DFT results

Within LAK, Ni₄GeSn (space group P6̄m2, hexagonal) (7.5 GPa) is found to have a density of states within about 0.2 eV of the Fermi level of 0.591 states/eV per atom.
Within WC, cubic TiH₂ is found to have a density of states within about 0.2 eV of the Fermi level of 0.580 states/eV per atom and a mean Fermi velocity of 1.913 10⁵ m/s.
Within AM05, Ca3In (space group Fm-3m) (+2% biaxial strain in the (001) plane) is found to have a density of states within about 0.2 eV of the Fermi level of 0.712 states/eV per atom and a mean Fermi velocity of 4.180 10⁵ m/s.
WTaSe₂Te₂ (space group P6̄m2, hexagonal) (-3% [11̄00] uniaxial strain) was studied in revTPSS, where its density of states within about 0.2 eV of the Fermi level equals 0.545 states/eV per atom.
Within DFT (r2SCAN), MoAl (space group Cmmm, orthorhombic) (in the TiMo lattice) (remark: doubtful) is found to have a density of states within about 0.2 eV of the Fermi level of 0.617 states/eV per atom.
Pt3Cd3Sn2 (space group Pmm2) (+3% biaxial strain in the (001) plane) was studied in revPBE (remark: doubtful), where its density of states within about 0.2 eV of the Fermi level equals 0.367 states/eV per atom.
Within SCAN, NbAl₂MgO₆ (space group R32, rhombohedral) is found to have a density of states within about 0.2 eV of the Fermi level of 0.449 states/eV per atom.
Within TPSS, omega-phase Ti is found to have a density of states within about 0.2 eV of the Fermi level of 0.888 states/eV per atom and a mean Fermi velocity of 2.270 10⁵ m/s.
CrNb₂Se₄ (space group C2/m, monoclinic) (uniaxial [100] strain of +2%, laterally clamped) was studied in DFT (r2SCAN) (remark: doubtful), where its density of states within about 0.2 eV of the Fermi level equals 0.778 states/eV per atom, its energy relative to the unstrained cell equals 3.539 meV/atom and its uniaxial stress, positive in tension equals 3.025 GPa.
SnZnAc₂ (space group Fm3̄m, cubic) (ε_biax = -0.5% in the (001) plane) was studied in DFT (LDA), where its density of states within about 0.2 eV of the Fermi level equals 0.857 states/eV per atom, its mean Fermi velocity equals 3.693 10⁵ m/s, its energy relative to the unstrained cell equals 0.218 meV/atom and its mean in-plane stress, positive in tension equals -0.215 GPa.
Within DFT (LDA), Co₅Ru₃ (space group Pmm2, orthorhombic) (ε_biax = -3% in the (010) plane) is found to have a density of states within about 0.2 eV of the Fermi level of 1.432 states/eV per atom, an energy relative to the unstrained cell of 45.31 meV/atom and a mean in-plane stress, positive in tension of -22.64 GPa.
NiPdPtRu₃ (space group Pmm2, orthorhombic) (ε_biax = +2% in the (001) plane) was studied in rSCAN, where its density of states within about 0.2 eV of the Fermi level equals 1.474 states/eV per atom.
Ga₂CuSiN₄ (space group P6̄m2, hexagonal) was studied in PBE+D3, where its density of states within about 0.2 eV of the Fermi level equals 0.170 states/eV per atom.
Within PBEsol+SOC, SnGe₃ (space group P3m1, trigonal) (ε_biax = -0.8% in the (0001) plane) is found to have a density of states within about 0.2 eV of the Fermi level of 0.096 states/eV per atom, an energy relative to the unstrained cell of 1.461 meV/atom and a mean in-plane stress, positive in tension of -1.129 GPa.
Within DFT (PBE), In₂AuPd₂Ag (space group P3m1, trigonal) (ε_biax = +0.8% in the (112̄0) plane) is found to have a density of states within about 0.2 eV of the Fermi level of 0.375 states/eV per atom.
Within DFT (PBEsol), VHfGe₂ (space group R3̄m, rhombohedral) (in the HfTiGe₂ lattice) is found to have a density of states within about 0.2 eV of the Fermi level of 0.739 states/eV per atom, a mean Fermi velocity of 2.376 10⁵ m/s, a spin polarisation near the Fermi level of 43.63 % and a largest spin moment on one atom of 0.808 μB.
BaCa₃S (space group Pm3̄m, cubic) was studied in DFT (r2SCAN), where its density of states within about 0.2 eV of the Fermi level equals 0.635 states/eV per atom.
Within DFT (r2SCAN), HfZrVN3 (space group P3m1) (on the lattice of HfZrTiN3) is found to have a density of states within about 0.2 eV of the Fermi level of 0.507 states/eV per atom.
PtRh (space group R3̄m, rhombohedral) (ε_biax = +1.6% in the (0001) plane) was studied in DFT (PBE), where its density of states within about 0.2 eV of the Fermi level equals 1.775 states/eV per atom, its mean Fermi velocity equals 4.063 10⁵ m/s and its mean in-plane stress, positive in tension equals 6.637 GPa.
Si₂CGe (space group Pmn2₁, orthorhombic) was studied in DFT (r2SCAN), where its density of states within about 0.2 eV of the Fermi level equals 0.162 states/eV per atom.
Within DFT (PBE), Pd₂EuGe₂ (space group P4/nmm, tetragonal) (remark: doubtful) is found to have a density of states within about 0.2 eV of the Fermi level of 1.081 states/eV per atom and a spin polarisation near the Fermi level of 55.30 %.
Within WC, Bi2SbS3 (space group P-3m1) (on the lattice of Bi2SbSe3) is found to have a density of states within about 0.2 eV of the Fermi level of 0.617 states/eV per atom.
A sheet of SnCuO₂ (uniaxial ε = +1% along the shortest lattice translation) was studied in DFT (r2SCAN) (remark: doubtful), where its density of states within about 0.2 eV of the Fermi level equals 0.211 states/eV per atom.
When CaAl2 (Fd-3m) is measured, the Young's modulus is 85.5 GPa (nanoindentation). CaAl2 (space group P6/mmm) (started as P6/mmm) was studied in vdW-DF-cx, where its density of states within about 0.2 eV of the Fermi level equals 0.452 states/eV per atom, its mean Fermi velocity equals 7.428 10⁵ m/s, its shear modulus (Hill average) equals 42.57 GPa, its Young's modulus (Hill average) equals 99.48 GPa, its elastic constant C11 equals 138.0 GPa and its elastic constant C12 equals 26.34 GPa.